{"compound": "LiTiSi₂O₆ clinopyroxene", "space_group": "#15", "method": "r²SCAN", "remark": "the magnetic order is undecided", "maximum local moment m_max [μ_B]": 0.68, "magnetisation μ_0M [T]": 0.11}
{"compound": "Cu2TcBr6", "space_group": "P21/c", "method": "r²SCAN", "maximum local moment m_max [μ_B]": 2.06, "magnetisation μ_0M [T]": 0.00, "energy change from FM to the most stable non-FM ordering [meV per magnetic atom]": -23}
{"compound": "B2 VFe", "method": "r²SCAN", "maximum local moment m_max [μ_B]": 2.47, "magnetisation μ_0M [T]": 0.38, "magnitude of the spin polarization at the Fermi level [%]": 34, "measured": "ordered moment = 0.9 μB (for Fe, ordered alloy, sublattice average, slight atomic disorder, neutron diffraction), net moment = 0.41 μB/atom (roughly)"}
{"compound": "MgMnGe", "space_group": "P4/nmm", "method": "r²SCAN", "maximum local moment m_max [μ_B]": 3.58, "magnetisation μ_0M [T]": 0.00, "magnitude of the spin polarization at the Fermi level [%]": 0.00, "energy change from FM to the most stable non-FM ordering [meV per magnetic atom]": -151, "measured": "ordered moment = 3.3 μB (powder, for Mn, 2 K, neutron diffraction)"}
{"compound": "Li₅Fe₅Cr₂O₁₂", "space_group": "#5", "method": "r²SCAN+U", "maximum local moment m_max [μ_B]": 3.95, "energy change from FM to the most stable non-FM ordering [meV per magnetic atom]": -50}
{"compound": "Fe₇Al₃", "space_group": "#166", "method": "r²SCAN+rVV10", "maximum local moment m_max [μ_B]": 2.68, "magnetisation μ_0M [T]": 1.63, "magnitude of the spin polarization at the Fermi level [%]": 65, "energy change from FM to the most stable non-FM ordering [meV per magnetic atom]": 24}
{"compound": "Zr3TaFe8", "space_group": "R3m", "method": "r²SCAN", "maximum local moment m_max [μ_B]": 2.49, "magnetisation μ_0M [T]": 0.98, "magnitude of the spin polarization at the Fermi level [%]": 9, "energy change from FM to the most stable non-FM ordering [meV per magnetic atom]": 91}
{"compound": "filled skutterudite CeRu₄As₁₂", "method": "r²SCAN", "maximum local moment m_max [μ_B]": 0.82, "magnetisation μ_0M [T]": 0.00, "magnitude of the spin polarization at the Fermi level [%]": 0.00, "energy change from FM to the most stable non-FM ordering [meV per magnetic atom]": -27}
{"compound": "Zn2CoTa2O8", "space_group": "C2/c", "method": "r²SCAN", "remark": "the magnetic order is undecided", "maximum local moment m_max [μ_B]": 2.58, "magnetisation μ_0M [T]": 0.24, "energy change from FM to the most stable non-FM ordering [meV per magnetic atom]": 0.0}
{"compound": "Ta₄CoC₂", "space_group": "#63", "method": "r²SCAN", "maximum local moment m_max [μ_B]": 1.06, "magnetisation μ_0M [T]": 0.00, "magnitude of the spin polarization at the Fermi level [%]": 0.00, "energy change from FM to the most stable non-FM ordering [meV per magnetic atom]": -10}
{"compound": "GdAl22O34", "space_group": "P-1", "method": "r²SCAN", "maximum local moment m_max [μ_B]": 7.13, "magnetisation μ_0M [T]": 0.00, "energy change from FM to the most stable non-FM ordering [meV per magnetic atom]": -28}
{"compound": "Tl3Mn2F7", "space_group": "I4/mmm", "method": "r²SCAN", "maximum local moment m_max [μ_B]": 4.19, "magnetisation μ_0M [T]": 0.00, "energy change from FM to the most stable non-FM ordering [meV per magnetic atom]": -36}
{"compound": "G-phase Ta₆Fe₁₆Si₇", "method": "r²SCAN", "maximum local moment m_max [μ_B]": 2.29, "magnetisation μ_0M [T]": 0.00, "magnitude of the spin polarization at the Fermi level [%]": 0.00, "energy change from FM to the most stable non-FM ordering [meV per magnetic atom]": -36}
{"compound": "MnSb₄O₁₂", "space_group": "#1", "method": "r²SCAN+U", "maximum local moment m_max [μ_B]": 2.56, "magnetisation μ_0M [T]": 0.00, "energy change from FM to the most stable non-FM ordering [meV per magnetic atom]": -2}
{"compound": "NiPt₅", "space_group": "#65", "method": "r²SCAN", "maximum local moment m_max [μ_B]": 1.23, "magnetisation μ_0M [T]": 0.29, "magnitude of the spin polarization at the Fermi level [%]": 14, "energy change from FM to the most stable non-FM ordering [meV per magnetic atom]": 6}
{"compound": "Li₃MgNi₄O₈", "space_group": "#166", "method": "r²SCAN", "maximum local moment m_max [μ_B]": 1.65, "magnetisation μ_0M [T]": 0.43, "magnitude of the spin polarization at the Fermi level [%]": 100, "energy change from FM to the most stable non-FM ordering [meV per magnetic atom]": 5}
{"compound": "La₂Fe₂Ni₁₅", "space_group": "#166", "method": "r²SCAN", "maximum local moment m_max [μ_B]": 3.01, "magnetisation μ_0M [T]": 0.63, "magnitude of the spin polarization at the Fermi level [%]": 62, "energy change from FM to the most stable non-FM ordering [meV per magnetic atom]": 16}
{"compound": "Ti₂NbO₆", "space_group": "#136", "method": "r²SCAN+rVV10", "maximum local moment m_max [μ_B]": 0.27, "magnetisation μ_0M [T]": 0.12, "magnitude of the spin polarization at the Fermi level [%]": 88, "energy change from FM to the most stable non-FM ordering [meV per magnetic atom]": 11}
{"compound": "Sc₃NbP₂", "space_group": "#26", "method": "r²SCAN", "maximum local moment m_max [μ_B]": 0.11, "magnetisation μ_0M [T]": 0.01, "magnitude of the spin polarization at the Fermi level [%]": 11}
{"compound": "Ru₂O₅", "space_group": "#15", "method": "r²SCAN", "maximum local moment m_max [μ_B]": 0.96, "magnetisation μ_0M [T]": 0.00, "magnitude of the spin polarization at the Fermi level [%]": 0.00, "energy change from FM to the most stable non-FM ordering [meV per magnetic atom]": -105}
{"compound": "La₂IrO₆", "space_group": "#19", "method": "r²SCAN", "maximum local moment m_max [μ_B]": 1.10, "magnetisation μ_0M [T]": 0.00, "energy change from FM to the most stable non-FM ordering [meV per magnetic atom]": -17}
{"compound": "CrMnB₂", "space_group": "#38", "method": "r²SCAN", "maximum local moment m_max [μ_B]": 2.35, "magnetisation μ_0M [T]": 0.00, "magnitude of the spin polarization at the Fermi level [%]": 0.00, "energy change from FM to the most stable non-FM ordering [meV per magnetic atom]": -28}
{"compound": "Sc₆NbO₁₂", "space_group": "#148", "method": "r²SCAN", "remark": "the magnetic order is undecided", "maximum local moment m_max [μ_B]": 0.09, "magnetisation μ_0M [T]": 0.05, "magnitude of the spin polarization at the Fermi level [%]": 92, "energy change from FM to the most stable non-FM ordering [meV per magnetic atom]": 2}
{"compound": "GdSeF", "space_group": "#129", "method": "r²SCAN", "maximum local moment m_max [μ_B]": 6.93, "magnetisation μ_0M [T]": 0.00, "energy change from FM to the most stable non-FM ordering [meV per magnetic atom]": -1}
{"compound": "A-site-ordered perovskite SrCu₃Ru₄O₁₂", "method": "r²SCAN", "maximum local moment m_max [μ_B]": 0.94, "magnetisation μ_0M [T]": 0.28, "magnitude of the spin polarization at the Fermi level [%]": 100}
{"compound": "Na₂CuO₂", "space_group": "#71", "method": "r²SCAN", "maximum local moment m_max [μ_B]": 0.60, "magnetisation μ_0M [T]": 0.00, "energy change from FM to the most stable non-FM ordering [meV per magnetic atom]": -13}
{"compound": "Fe₄Al₃Si", "space_group": "#139", "method": "r²SCAN", "maximum local moment m_max [μ_B]": 1.80, "magnetisation μ_0M [T]": 0.00, "magnitude of the spin polarization at the Fermi level [%]": 0.00, "energy change from FM to the most stable non-FM ordering [meV per magnetic atom]": -37}
{"compound": "VCrB4", "space_group": "P6/mmm", "method": "r²SCAN", "maximum local moment m_max [μ_B]": 2.26, "magnetisation μ_0M [T]": 0.00, "magnitude of the spin polarization at the Fermi level [%]": 0.00, "energy change from FM to the most stable non-FM ordering [meV per magnetic atom]": -17}
{"compound": "TaSBr", "space_group": "F-43m", "method": "r²SCAN", "remark": "the magnetic order is undecided", "maximum local moment m_max [μ_B]": 0.32, "magnetisation μ_0M [T]": 0.09, "energy change from FM to the most stable non-FM ordering [meV per magnetic atom]": 0.0}
{"compound": "MnPd2", "space_group": "Pnma", "method": "r²SCAN", "maximum local moment m_max [μ_B]": 4.16, "magnetisation μ_0M [T]": 0.00, "magnitude of the spin polarization at the Fermi level [%]": 0.00, "energy change from FM to the most stable non-FM ordering [meV per magnetic atom]": -88, "measured": "ordered moment = 4 μB (orthorhombic, powder, for Mn, sample with 32 at% Mn, neutron diffraction)"}
{"compound": "Sc2Co3Si", "space_group": "P63/mmc", "method": "r²SCAN", "maximum local moment m_max [μ_B]": 1.44, "magnetisation μ_0M [T]": 0.00, "magnitude of the spin polarization at the Fermi level [%]": 0.00, "energy change from FM to the most stable non-FM ordering [meV per magnetic atom]": -6}
{"compound": "Fe₆Ga₂B", "space_group": "#189", "method": "r²SCAN", "maximum local moment m_max [μ_B]": 2.71, "magnetisation μ_0M [T]": 1.68, "magnitude of the spin polarization at the Fermi level [%]": 71, "energy change from FM to the most stable non-FM ordering [meV per magnetic atom]": 42}